First-principles data

We ran r2SCAN on cubic YPd6Tl (Fm-3m) and found that its formation energy is -0.54 eV/atom.
When Fe3AlO6 (Pna21) is calculated with HSE06, the calculated least direct gap is 3.53 eV and the density is 4.75 g/cm³.
When tetragonal BaIn2Po4 (I422) is calculated with r2SCAN, the density is 6.95 g/cm³, the energy above competing phases is 11 meV/atom and the cohesive energy is 2.99 eV/atom.
We ran r2SCAN+rVV10 on tetragonal CsFeO2 (I-42d) and found that its largest atomic moment is 3.47 μB, its magnetisation is 0.00 T and its lead of parallel spins over the best other order is -494.9 meV per magnetic atom. In experiments on CsFeO2 (Pbca), the ordered moment is 3.9 μB (for Fe, neutron powder diffraction).
When triclinic LaGdCoAlO6 (P-1) is calculated with r2SCAN+U, the density is 7.41 g/cm³ and the energy above competing phases is 21 meV/atom.
We ran r2SCANh on CuMnO(PO4) (C2/c) and found that its volume is 10.9 Å³/atom.
We ran HSE06 on rhombohedral ThClF3 (R-3m) and found that its net magnetic moment is 0.00 μB/atom.
We ran HSE06 on hexagonal BaYO(BO3) (P-6) and found that its calculated band gap is 5.54 eV.
We ran PBE on orthorhombic SrSiO3 (P2_12_12_1) and found that its density is 3.69 g/cm³, its energy above competing phases is 47 meV/atom and its cohesive energy is 6.07 eV/atom. Experimentally, SrSiO3 (monoclinic, C2/c) has a density of 3.65 g/cm³.
When hexagonal CePtSi (P-6m2) is calculated with r2SCAN, the formation energy is -1.17 eV/atom.
When monoclinic Na2Cr3As3 (Pm) is calculated with r2SCAN, the largest atomic moment is 2.92 μB, the magnetisation is 0.00 T and the size of the spin polarisation at Fermi level is 5 %.
When KTiS2 (P63/mmc) is calculated with r2SCAN, the bulk modulus is 59 GPa.
When monoclinic Li3InCl6 (C2/m) is calculated with r2SCAN, the Bader charge of Cl is -0.75 e.
We ran r2SCAN+D4 on triclinic Si2H4O(OH)F (P1) and found that its volume is 11.9 Å³/atom.
When Cs4Ni3F10 (Cmce) is calculated with r2SCAN+U, the volume is 17.9 Å³/atom. Experiment gives it a volume of 18.05 Å³/atom (293 K, diffraction).
We ran G0W0@r2SCAN on zinc-blende MgSe (F-43m) and found that its calculated excess of the least direct gap over the band gap by G0W0, before the exciton is 0.00 eV.